Simulation summary

chalcopyrite CuInS₂ by r2SCAN meta-GGA -> mean atomic volume 21.2 Å³/atom [measured: volume = 21.04 Å³/atom (diffraction)]
CuGa3As2Te2 (P-4m2) by GW (G0W0@r2SCAN) -> theoretical band-gap energy 0.71 eV
CaZn₃Se₄ (calcium zinc selenide) (P4̄3m) by r2SCAN meta-GGA -> volumetric mass density 4.474 g/cc, mean nearest-neighbour (NN) spacing 2.525 angstrom, length of lattice vector a 5.895 angstrom, mean distance between the calcium site and the 4 closest atoms 2.757 angstrom
chalcopyrite ZnGeP2 (I-42d), +3.6% biaxial strain in the (001) plane by MACE-MPA-0 (machine-learned potential) -> strain energy 14.28 meV per atom, average in-plane stress (tensile positive) 3.045 GPa
Cs₂Ag₂TiTe₄ (cesium silver titanium telluride) (C222) by MACE-MPA-0 (machine-learned potential) -> mean atomic volume 37.5 Å³/atom
intermetallic Zr₆CdAg (Pm3̄) by r2SCAN meta-GGA -> resistivity ρ at 300 K 55.5 micro-ohm cm
FePd2Cu (P4/mmm) by PBEsol+DMFT -> theoretical band-gap energy 0.00 eV
TlAsTe2 (R3m) by AFQMC -> cohesive energy of the solid 2.630 eV/atom
ordered Hg₀.₅Zn₀.₅Te (I4̄2d), at 4.5 gigapascals by GGA-PBEsol -> softest optical mode frequency at q = 0 (negative if unstable) 15.42 1/cm
intermetallic Fe₅Ru (C2/m) by MACE-MPA-0 (machine-learned potential) -> mean atomic volume 12.3 Å³/atom
Mo₂WTiSi₄ (molybdenum tungsten titanium silicide) (Pmm2) by DFT-LDA (remark: doubtful: it includes the strain energy of another functional's geometry) -> E_f -0.31 eV/atom
Sr₃La₃AlGa₂Si₃ (C2) by PET-OMat-S (machine-learned potential) -> modulus of rigidity (Hill average) 26.88 GPa, Hill-averaged Young's modulus 67.47 GPa, Poisson's ratio (Voigt–Reuss–Hill average) 0.255, aggregate compressional wave velocity V_P 4.239 km/s, transverse elastic wave velocity in the polycrystal 2.431 km/s, Debye temperature from elastic constants 263.8 K